{"formula": "VCoB8", "sg": "Fdd2", "xc": "r²SCAN", "theoretical energy gap [eV]": 0.0}
{"formula": "TlLuF4", "sg": "Pbcm", "xc": "HSE", "theoretical energy gap [eV]": 5.5}
{"formula": "multilayer Ti2CO2 MXene", "xc": "HSE", "theoretical energy gap [eV]": 0.8}
{"formula": "AcNbO4", "sg": "Cmc2_1", "xc": "HSE", "theoretical energy gap [eV]": 4.2}
{"formula": "Sb4Se3S3", "sg": "Pmc2_1", "expt.": "Sb4Se3S3 (alloy, Pnma): band gap 1.33 eV (nanostructure, optical absorption)", "xc": "HSE", "theoretical energy gap [eV]": 1.5}
{"formula": "Cs3TiS4", "sg": "Pmm2", "xc": "HSE", "theoretical energy gap [eV]": 2.1}
{"formula": "KInSe2", "sg": "I-42d", "expt.": "KInSe2 (C2/c): optical gap 2.71 eV (at an unstated temperature, from a Tauc plot of absorption, on a film)", "xc": "r2SCANh", "theoretical energy gap [eV]": 2.4}
{"formula": "Zr4OCl4", "sg": "R-3m", "xc": "HSE", "theoretical energy gap [eV]": 0.0}
{"formula": "U2N2Te", "sg": "I4/mmm", "xc": "GGA-PBE", "theoretical energy gap [eV]": 0.0}
{"formula": "Rb3Ca2Br6F", "sg": "I4/mmm", "xc": "HSE", "theoretical energy gap [eV]": 5.4}
{"formula": "Cs2PtHg", "sg": "Fm-3m", "xc": "HSE", "theoretical energy gap [eV]": 0.7}
{"formula": "V2WSi", "sg": "Ama2", "xc": "r²SCAN", "theoretical energy gap [eV]": 0.0}
{"formula": "potassium tetrafluoromanganate(III)", "sg": "C2/c", "xc": "r²SCAN", "theoretical energy gap [eV]": 1.6}
{"formula": "Si3O6N2", "sg": "Fmm2", "xc": "GW (G0W0@r2SCAN)", "theoretical energy gap [eV]": 10.2}
{"formula": "KBaPtF7", "sg": "P1", "xc": "HSE", "theoretical energy gap [eV]": 4.8}
{"formula": "LiAlTe2", "sg": "Pna21", "xc": "HSE", "theoretical energy gap [eV]": 3.1}
{"formula": "MgZn2Be3Se6", "sg": "C222", "xc": "r2SCANh", "theoretical energy gap [eV]": 3.7}
{"formula": "Tl2BrCl", "sg": "Fm-3m", "xc": "an optimally tuned hybrid with spin-orbit coupling", "theoretical energy gap [eV]": 2.5}
{"formula": "aluminum tantalate", "sg": "I4_1/amd", "xc": "GGA-PBE", "theoretical energy gap [eV]": 3.7}
{"formula": "AgBiHf2O6", "sg": "Pmc2_1", "xc": "HSE", "theoretical energy gap [eV]": 3.8}
{"formula": "KLaGeSe4", "sg": "P2_1", "xc": "HSE", "theoretical energy gap [eV]": 2.6}
{"formula": "La2SnS5", "sg": "Pbam", "xc": "HSE", "theoretical energy gap [eV]": 0.6}
{"formula": "Cs2Hg6Te7", "sg": "P4_2nm", "xc": "HSE", "theoretical energy gap [eV]": 0.8}
{"formula": "Mn4ThN4", "sg": "I4/m", "xc": "r2SCAN+rVV10", "theoretical energy gap [eV]": 0.0}